PET-OMat-S (machine-learned potential) run on Ni2GeSi (P2_1/m) finished: arithmetic mean of the Voigt and Reuss shear moduli = 55.43 GPa, Young's modulus E in the Hill approximation = 147.6 GPa
r2SCAN run on iridium ditelluride (C2/m) finished: ΔEf = -0.36 eV/atom
PBEsol run on Hf2ZrS4Te2, neutral antisite Zr on the Hf sublattice (ZrHf) in a sheet, 36-atom cell, from the pure elements finished: defect formation enthalpy ΔHf = -0.04 eV
PBE run on LaNi2As2 (P4/nmm) finished: electronic DOS in a window of about ±0.2 eV centered on the Fermi energy = 0.439 states/eV per atom
rigid-ion Morse (force field) run on Al2O3 (R-3) finished: atomic volume = 8.6 A^3/atom; vs experiment: Al2O3 (R-3c): volume = 8.47 Å³/atom (diffraction)
PBEsol run on cobalt tetraboride (Pnnm), (0 1 0) slab, 10.6 Å film finished: γ_surf = 3.57 J/m^2
PBEsol run on Pd2AgSn2 (P3m1), (11-20) slab, 6.7 Å film (remark: doubtful) finished: electronic DOS in a window of about ±0.2 eV centered on the Fermi energy = 0.389 states/eV per atom
PBE run on ScIn2AlN4 (P-42m), Cd substituting for In, 6.25% Cd finished: cell parameter a = 4.865 Å, length of lattice vector c = 4.793 Å, average nearest-neighbor distance at the 4-coordinate dopant site = 2.247 Å, relative change in mean atomic volume = 0.144 %
r2SCAN+rVV10 run on InGaN2 (P-4m2), Pb at the In position (PbIn), under -0.5% of biaxial strain in the (001) plane (on the ordered crystal's own axes), 1 in 8 finished: substitutional energy = 2.44 eV
HSE06@PBE run on antimony telluride (Pnma), 2D slab, 2 layers finished: calculated bandgap energy = 0.83 eV; vs experiment: bulk Sb2Te3 (phase not stated): band gap = 0.3 eV (thermal gap, slowly crystallized samples; zero gap also reported)
HSE06 run on In4AlP3As2 (R3m), (11-20) surface, 8.4 Å film finished: E_vac − E_VBM = 5.62 eV
PBE run on As2Sb2Se3Te3, neutral Sb vacancy (VSb) (next to 3 Se and 2 Te) in a sheet, 30-atom cell finished: thickness d from the bottommost to the topmost atom = 4.250 Å, average outward breathing displacement of the defect's nearest neighbours = -0.048 Å, largest host-atom relaxation distance = 0.604 Å